Simulation summary

PET-OMat-S (machine-learned potential) run on ordered MgTe0.25Se0.75 (space group P-43m) (remark: without LO-TO splitting) finished: highest zone-center phonon = 300 cm-1
DFT-LDA run on cubic perovskite BZO, started as P4mm finished: formation energy = -3.68 eV/atom [experiment: formation enthalpy -1780 kJ/mol (298 K, Barin's thermochemical tables)]
PET-OMat-S (machine-learned potential) run on VTiHf2O8 (space group Pm), +0.75% biaxial strain in the (010) plane finished: volume = 18.9 Å³/atom
PBE+U run on ZrHfEu2O6 (space group Fm-3m) finished: volume = 14.3 Å³/atom
PBE+rVV10L run on ordered SnSe0.5Te0.5 (space group Amm2), +3% biaxial strain in the (001) plane finished: energy relative to the unstrained cell = 17.92 meV/atom, mean in-plane stress, positive in tension = 3.050 GPa
DFT (PBEsol) run on Au6K4S5 (space group P31m) finished: hole mass (harmonic mean over directions) = 1.882 m_e
LAK run on CuMnO2 (space group P-1), at 2.5 GPa finished: electron effective mass = 1.07 m_e
MACE-MPA-0 (machine-learned potential) run on C14 Laves phase Fe2Ti, +2% biaxial strain in the (11-20) plane finished: energy relative to the unstrained cell = 8.401 meV/atom, mean in-plane stress, positive in tension = 5.167 GPa
DFT (PBE) run on RuMo (space group P-6m2), +0.8% biaxial strain in the (0001) plane finished: volume = 14.9 Å³/atom
rev-vdW-DF2 run on Sn3CuO4 (space group Fmm2) finished: volume = 17.4 Å³/atom
MACE-MPA-0 (machine-learned potential) run on BiNiRe (space group F-43m) finished: formation energy = 0.95 eV/atom
GFN1-xTB (tight binding) run on ordered InP0.5As0.5 (space group P3m1) finished: volume = 27.2 Å³/atom